Calculated properties

Crystal & Symmetry & Method & Remark & Result & observed \\
\hline
Co$_3$S$_2$Sn$_2$ & R$\bar{3}$m & RPBE & - & a 5.444 Å; lattice parameter c 13.290 Å & a = 5.366, c = 13.173 Å (powder X-ray diffraction) \\
Th3Si2 & P4/mbm & SCAN & - & a 7.828 Å; lattice parameter c 4.141 Å & a = 7.84, c = 4.152 Å (x-ray diffraction) \\
HI$_3$O$_9$Sr & P2$_1$/c & AM05 & - & a 7.073 Å; cell length b 16.315 Å; lattice parameter c 7.400 Å; unit cell parameter beta 92.70 degrees & - \\
pyrite-type OsTe$_2$ & - & DFT-PBEsol & - & a 6.393 Å & a = 6.37 Å (C2 (pyrite type)) \\
D0a NbNi$_3$ & - & rVV10 & - & a 4.276 Å; cell length b 5.151 Å; lattice parameter c 4.586 Å & a = 4.25, b = 5.11, c = 4.54 Å (diffraction, on the paper's own axes) \\
Cl$_6$W & R$\bar{3}$ & HSEsol & - & a 6.320 Å; lattice parameter c 17.214 Å & a = 6.1, c = 16.71 Å (α) \\
scheelite O$_4$SrW & I4$_1$/a & DFT-PBEsol & - & a 5.404 Å; lattice parameter c 11.840 Å & a = 5.4, c = 11.91 Å (scheelite type) \\
alpha-CTa$_2$ & P$\bar{3}$m1 & vdW-DF-cx & - & a 3.099 Å; lattice parameter c 4.927 Å & a = 3.103, c = 4.938 Å (experimental value quoted from Bowman) \\
hexagonal Mn5Si3 & P63/mcm & vdW-DF-cx & - & a 6.717 Å; lattice parameter c 4.584 Å & a = 6.912, c = 4.81 Å (hexagonal) \\
CrB-type BNb & - & rVV10 & - & a 3.320 Å; cell length b 8.806 Å; lattice parameter c 3.180 Å & a = 3.298, b = 8.724, c = 3.166 Å (diffraction, on the paper's own axes) \\
ErPt$_2$ Laves phase & - & optB88-vdW & - & a 7.653 Å & a = 7.575 Å (diffraction) \\
Heusler AlNi$_2$Zr & - & HSE06+D3 & - & a 5.994 Å & a = 6.123 Å (Cu2MnAl type) \\
gray antimony (Sb) & - & DFT-PBEsol & - & a 4.321 Å; lattice parameter c 11.055 Å & a = 4.308 Å (grey, rhombohedral) \\
CeSn$_3$ & Pm$\bar{3}$m & rev-vdW-DF2 & - & a 4.699 Å & a = 4.722 Å (ordered Cu3Au type) \\
Ba$_3$Bi$_2$O$_9$Te & P$\bar{3}$c1 & PBE+D3 & - & a 6.225 Å; lattice parameter c 14.816 Å & a = 6.183, c = 14.864 Å (diffraction) \\
BaMn2As2 & I4/mmm & DFT-r2SCAN & - & a 4.162 Å; lattice parameter c 13.491 Å & a = 4.169, c = 13.473 Å (tetragonal ThCr2Si2-type, single crystal, 293 K, single-crystal x-ray diffraction) \\
C15 NbCr2 & Fd-3m & vdW-DF2 & - & a 7.063 Å & a = 6.99 Å (MgCu2 type) \\
willemite-type GeO$_4$Zn$_2$ & - & DFT-PBE & - & a 14.458 Å; lattice parameter c 9.650 Å & a = 14.19, c = 9.46 Å (R-3) \\
body-centered cubic Rb & - & DFT-r2SCAN & - & a 5.745 Å & a = 5.616 Å (90 K, diffraction) \\
Al$_5$Er$_3$O$_{12}$ & Ia$\bar{3}$d & SCAN & - & a 11.902 Å & a = 11.98 Å (garnet) \\
MAX-phase AlCCr$_2$ & - & MS2 & - & a 2.845 Å; lattice parameter c 12.788 Å & a = 2.86, c = 12.82 Å (H phase) \\
CsS$_2$Sb & P2$_1$/c & BLYP & it relaxed far from the starting structure & a 14.986 Å; cell length b 10.161 Å; lattice parameter c 7.361 Å; unit cell parameter beta 90.67 degrees & a = 7.715, c = 7.059 Å (structure determination, on the paper's own axes) \\
double perovskite Ba$_2$CoO$_6$W & - & BLYP & - & a 8.268 Å & a = 8.103 Å (diffraction) \\
AlB2-type B$_2$Nb & - & vdW-DF3-opt2 & - & a 3.100 Å; lattice parameter c 3.320 Å & a = 3.089, c = 3.303 Å (ε, hexagonal) \\
NiO$_4$W & P2/c & BLYP & - & a 4.667 Å; cell length b 5.785 Å; lattice parameter c 5.008 Å; unit cell parameter beta 90.18 degrees & a = 4.6, b = 5.666, c = 4.912 Å (powder X-ray diffraction, on the paper's own axes) \\
NaO$_{10}$Te$_4$Y & P4$_2$/nbc & DFT-HSE06 & - & a 8.979 Å; lattice parameter c 13.357 Å & a = 8.934, c = 13.485 Å (298 K, diffraction) \\
xenotime O$_4$PYb & - & optB88-vdW & - & a 6.874 Å; lattice parameter c 6.051 Å & a = 6.808, c = 5.964 Å (xenotime, single crystal, single-crystal X-ray diffraction) \\
F$_4$MgSr & P2$_1$ & vdW-DF-cx & - & a 7.526 Å; cell length b 16.961 Å; lattice parameter c 7.819 Å; unit cell parameter beta 104.94 degrees & - \\
tetragonal KN3 & I4/mcm & DFT-r2SCAN & - & a 6.101 Å; lattice parameter c 7.015 Å & a = 6.09, c = 7.06 Å (tetragonal, F5_2) \\
ReB4 & P63/mmc & DFT-HSE06 & - & a 2.913 Å; lattice parameter c 10.770 Å & a = 2.93, c = 10.815 Å (hexagonal, puckered boron layers linked by B2 dumbbells, 300 K, synchrotron powder XRD) \\
H$_2$O$_4$PRb & I$\bar{4}$2d & B3LYP & - & a 7.690 Å; lattice parameter c 7.403 Å & a = 7.58, c = 7.28 Å (H2_2 (KH2PO4 type)) \\
wurtzite AlN & P63mc & r²SCANh & - & a 3.101 Å; lattice parameter c 4.965 Å & a = 3.112 Å (wurtzite, 300 K) \\